Calculated properties

Within PET-MAD-S 1.6 (machine-learned potential), tetragonal Ge$_{3}$RuY [No. 107] is found to have a Voigt–Reuss–Hill shear modulus of 31.74 GPa, an isotropic Young's modulus in the Voigt–Reuss–Hill (VRH) scheme of 86.13 GPa, a second-order elastic constant C$_{11}$ of 123.6 GPa, a second-order elastic constant C$_{12}$ of 93.53 GPa, a second-order elastic constant C$_{13}$ of 71.73 GPa and a second-order elastic constant C$_{33}$ of 186.2 GPa.
Within AM05, cubic CdCuPd$_{2}$ [No. 225] is found to have a DOS within ~0.2 eV of E$_{F}$ of 0.224 states/eV per atom and a mean Fermi velocity ⟨v$_{F}$⟩ of 8.374 10⁵ m/s.
Within r2SCAN+D3(BJ)-ATM, monoclinic HgK$_{2}$S$_{3}$SeSi [No. 8] is found to have an ε$_{s}$ of 10.1.
beta-MoB2 [R-3m] (at 5 GPa) was studied in DFT-r2SCAN, where its cell volume per atom equals 9.0 A^3/atom. In the lab, MoB2 (P6/mmm) at ambient pressure shows a volume of 8.27 Å³/atom (diffraction).
tetragonal AgIn$_{2}$Zr [No. 123] was studied in DFT-PBEsol, where its Debye temperature from elastic constants equals 292.3 K.
Within DFT-PBEsol, BeLi2SnS4 [I-4] is found to have a Debye temperature from elastic constants of 339.6 K.
monoclinic Au$_{2}$Br$_{4}$Cs$_{5}$Rb [No. 5] was studied in WC (remark: doubtful: it includes the strain energy of another functional's geometry), where its mixing energy relative to Rb$_{3}$AuBr$_{2}$ and Cs$_{3}$AuBr$_{2}$ in the Immm structure equals 1.221 meV per atom.
monoclinic AgBi$_{3}$Sn$_{2}$ [No. 9] was studied in DFT-PBEsol, where its formation enthalpy equals 0.17 eV/atom.
Ba3MgTa2O9 [P-3m1] was studied in GAM, where its cell volume per atom equals 14.2 A^3/atom. In the lab, Ba3MgTa2O9 (P-3m1) shows a volume of 13.65 Å³/atom (diffraction).
tetragonal NbO$_{8}$Si$_{2}$Y [No. 119] was studied in DFT-PBEsol (remark: without LO-TO splitting), where its highest-frequency Γ mode without LO–TO splitting equals 1045 cm⁻¹.
rhombohedral Al$_{3}$In$_{2}$N$_{5}$ [No. 160] (P = 20 GPa) was studied in CHGNet 0.3.0 (machine-learned potential), where its cell volume per atom equals 11.5 A^3/atom.
NaLiBe2Bi2 [P-3m1] was studied in AM05, where its formation enthalpy equals -0.02 eV/atom.